First-principles data

Q: What does GGA-PBE give for the (100) surface of Al4BSb5 (space group Imm2) (8.4 Å film)?
A: The IP is 4.80 eV.

Q: What does r2SCAN+rVV10 give for GaAlNAs(11$\bar{2}$0) surface (space group R3m, rhombohedral) (film 5.3 angstroms in thickness)?
A: The IP is 5.05 eV.

Q: What does GGA-PBEsol give for Se$_{\mathrm{N}}$ in a sheet of BN (boron nitride) (substitution level 1/16) (remark: doubtful)?
A: The IP is 3.13 eV.

Q: What does HSE06@PBE give for a free-standing 2D crystal of W$_2$MoS$_4$Se$_2$?
A: The IP is 5.70 eV.

Q: What does GGA-PBE give for the (100) facet of KAlF$_4$ (potassium tetrafluoroaluminate) (space group I$\bar{4}$m2, tetragonal) (film 7.3 angstroms in thickness)?
A: The IP is 9.07 eV.

Task: estimate the LAK result for the (100) surface of LiC (space group Immm) (10.9 Å film).
Answer: IP 6.32 eV

Task: estimate the PBE+rVV10L result for a sheet of α-GeSe (space group Pnma) (1 layer).
Answer: IP 4.48 eV
When GeSe (orthorhombic (GeS-type, Pnma)) is measured, the ionisation energy is 5.47 eV (photoemission).

Q: What does r²SCAN give for a free-standing 2D crystal of CdCl$_2$ (cadmium chloride) (space group R$\bar{3}$m, rhombohedral) (2 ML)?
A: The IP is 8.35 eV.

Task: estimate the HSE06@PBE result for rock salt zinc oxide(001) surface (space group Fm$\bar{3}$m, cubic) (film 4.3 angstroms in thickness).
Answer: IP 6.57 eV
Experimentally, ZnO (P63mc) has an ionisation energy of 7.3 eV (n-type, photoelectric emission).

Q: What does PBEsol+D3 give for Cl$_{\mathrm{O}}$ (site 3 of 3) in a sheet of SbAsO$_4$ (substitution level 1/16) (remark: doubtful)?
A: The IP is 5.25 eV.

Q: What does PBE+D3(BJ) give for a free-standing 2D crystal of BiSbSeTe$_2$ (space group C2/m, monoclinic) (2 ML)?
A: The IP is 4.91 eV.

Task: estimate the GGA-PBEsol result for ordered Hf$_{0.5}$Zr$_{0.5}$O$_2$(010) surface (space group Cmmm, orthorhombic) (film 10.4 angstroms in thickness).
Answer: IP 6.77 eV